Crystal & Space group & System & Functional & Remark & Result & observed \\
\hline
trigonal SnPtS$_4$ & No. 164 & - & r2SCAN+rVV10 & - & hole mass (harmonic mean over directions) 1.349 m_e & - \\
ordered Mo$_{0.25}$W$_{0.75}$Se$_2$ & - & two-dimensional crystal, +3% equibiaxial in-plane strain & r²SCAN & - & electron affinity 4.25 eV & - \\
Si2CGe & P-4m2 & -1% uniaxial strain along [110] & LAK & - & calculated band gap 0.33 eV & - \\
K2MgMnF6 & C2/m & - & GGA-PBE & without LO-TO splitting & highest zone-center phonon frequency 424 cm-1 & - \\
orthorhombic ordered Mg$_{0.5}$Zn$_{0.5}$O & No. 31 & +3% axial strain along [001] at fixed cross-section & GGA-PBE & - & calculated smallest direct gap 1.685 eV & Mg0.5Zn0.5O (alloy, P63mc): band gap = 4.5 eV (film) \\
Ti2C & R-3m & - & GGA-PBEsol & - & volume 12.8 Å³/atom & - \\
Ag2FBr & Amm2 & - & AM05 & doubtful: the cell's symmetry or starting geometry may have kept it from a lower structure & density of states within about 0.2 eV of the Fermi level 0.074 states/eV per atom & - \\
FeAl & Pm-3m & +1% uniaxial strain along [001] & MACE-MPA-0 (machine-learned potential) & - & energy relative to the unstrained cell 0.394 meV/atom; uniaxial stress, positive in tension 1.037 GPa & - \\
rhombohedral ordered Ge$_{0.5}$Si$_{0.5}$C & No. 160 & - & GW (G₀W₀@PBE) & - & calculated smallest direct gap 3.556 eV & - \\
orthorhombic BN & No. 42 & -3% axial strain in the [010] direction & LDA & - & energy relative to the unstrained cell 1.245 meV/atom; uniaxial stress, positive in tension -1.131 GPa; hole mass (harmonic mean over directions) 0.889 m_e & - \\
rhombohedral ZrSiC$_2$ & No. 160 & - & PET-MAD-S 1.6+D3(BJ) (machine-learned potential) & doubtful: the cell is unstable against strain in DFT & elastic constant C44 25.31 GPa; Poisson's ratio (Hill average) 0.334; longitudinal speed of sound in a polycrystal 7.282 km/s; transverse speed of sound in a polycrystal 3.637 km/s; elastic Debye temperature 513.3 K & - \\
orthorhombic Ga$_3$AlSb$_3$As & No. 38 & - & GGA-PBE & - & density 4.943 g/cm³; mean distance to the nearest neighbour 2.597 Å; lattice constant a 4.312 Å; lattice constant b 8.640 Å; lattice constant c 12.20 Å; mean distance from the Sb site to its 4 nearest neighbours 2.672 Å & - \\
rhombohedral Ru$_2$CoAgAl$_4$ & No. 166 & - & LDA & - & formation energy -0.52 eV/atom & - \\
BaGa2ZrO6 & P4/mmm & - & PET-OMat-S (machine-learned potential) & - & shear modulus (Hill average) 88.52 GPa; Young's modulus (Hill average) 225.2 GPa; elastic constant C11 270.2 GPa; elastic constant C12 138.9 GPa; elastic constant C13 97.75 GPa; elastic constant C33 274.7 GPa & - \\
trigonal TiS$_2$ & No. 164 & - & GFN1-xTB (tight binding) & doubtful: it relaxed to a cell whose proportions differ from the given one's by over 8% & volume 17.3 Å³/atom & volume = 18.96 Å³/atom (diffraction) \\
cubic GaHg & No. 198 & -2% axial strain in the [001] direction & GGA-PBE & - & density of states within about 0.2 eV of the Fermi level 0.441 states/eV per atom; uniaxial stress, positive in tension 0.244 GPa & - \\
trigonal Y$_2$CdSe$_4$ & No. 156 & at 1.5 gigapascals & SevenNet-0 (machine-learned potential) & - & volume 33.3 Å³/atom & - \\
trigonal LaYSc$_2$O$_6$ & No. 164 & biaxial ε$_∥$ = +3%, (10$\bar{1}$0) plane & HSE06 & - & calculated smallest direct gap 4.801 eV & - \\
PdLi3 & Pm-3m & - & GGA-PBEsol & without LO-TO splitting & highest zone-center phonon frequency 436 cm-1 & - \\
SnSi3O8 & R3m & - & LDA & - & mean electron effective mass 0.78 m_e & - \\
MoS$_2$ & - & two-dimensional crystal, uniaxially strained by -2% along a shortest lattice vector & HSE06 & - & ionization energy 6.30 eV & - \\
monoclinic PtNi$_3$Si$_4$ & No. 6 & biaxial ε$_∥$ = -1.2%, (010) plane & GFN1-xTB (tight binding) & doubtful: it relaxed to a cell whose proportions differ from the given one's by over 8% & volume 14.4 Å³/atom & - \\
tetragonal MgHg$_2$N$_2$ & No. 140 & - & PET-OMat-S (machine-learned potential) & without LO-TO splitting & highest zone-center phonon frequency 624 cm-1 & - \\
Ag2InGaTe4 & Ama2 & +2% biaxial strain in the (001) plane & GGA-PBE & - & density of states within about 0.4 eV of the Fermi level 0.209 states/eV per atom; energy relative to the unstrained cell 2.888 meV/atom; mean in-plane stress, positive in tension 0.672 GPa & - \\